First-principles data

ScInN2 in Pmmn | PBE | min. optical phonon freq. at Γ (imag. as negative): 106.7 cm^-1 | orientationally averaged electronic relative permittivity ε$_{r}$,∞: 9.441 | n$_{avg}$ (long-wavelength limit, mean over directions): 3.073
CuSe in F-43m | PET-OMat-S (machine-learned potential) (remark: doubtful: it includes the strain energy of another functional's geometry) | ΔE (vs. P63/mmc phase): -8.39 meV/atom
Mo2ReS8W in Pmm2, -0.75% uniaxial strain parallel to [001] | PBE+D3(BJ) | E$_{strain}$: 0.604 meV/atom | uniaxial stress (tension positive): -1.442 GPa
OsTcO$_{6}$ in P4/mmm, at 16 GPa | PBEsol | calculated energy gap: 0.0 eV
cubic CoSe$_{2}$ in Pa$\bar{3}$ | LDA | calculated energy gap: 0.0 eV [observed: band gap = 0 eV (a metal, no gap)]
InGaAlP3 in P3m1, -1.5% uniaxial strain along [1-100] | PBE (remark: without LO-TO splitting) | highest optical phonon frequency at Γ: 423 cm^-1
spinel MgRh2O4 in Fd-3m | LDA | average volume per atom: 11 Å³/atom [observed: volume = 11.08 Å³/atom (diffraction)]
Rb$_{2}$CoAs$_{2}$ in Cmcm | PBE | formation energy from the elements: -0.3 eV/atom
MgZnHgTe$_{3}$ in Imm2 | PBEsol | lattice constant a: 4.463 Å | lattice parameter b: 4.481 Å | lattice parameter c: 19.09 Å | calculated density: 5.854 g/cm^3 | average distance from each atom to its closest neighbor: 2.718 Å
RhAl$_{7}$ in Pmmm | PBEsol | D(E) averaged from about 0.2 eV below to about 0.2 eV above E$_{F}$: 0.319 states/eV per atom
Ga2AlBAs4 in Pm | HSE06@PBE | calculated lowest direct bandgap: 1.302 eV
RbLaO2 in R-3m | MS2 | calculated energy gap: 3.6 eV
ordered AlP$_{0.75}$As$_{0.25}$ in Cm, +3.6% (001) biaxial strain | GW (G₀W₀@PBE) | calculated energy gap: 1.9 eV
InGa$_{4}$YN$_{6}$ in P3m1, -1.5% (0001) biaxial strain, out-of-plane dimension fixed | GLLB-SC | calculated lowest direct bandgap: 1.738 eV
TiTaNbC$_{3}$ in P$\bar{3}$m1, at 2 GPa | SevenNet-0 (machine-learned potential) | average volume per atom: 11 Å³/atom
Cd3S2Te in P3m1, -3% biaxial strain in the (0001) plane | CHGNet 0.3.0 (machine-learned potential) (remark: without LO-TO splitting) | highest optical phonon frequency at Γ: 227 cm^-1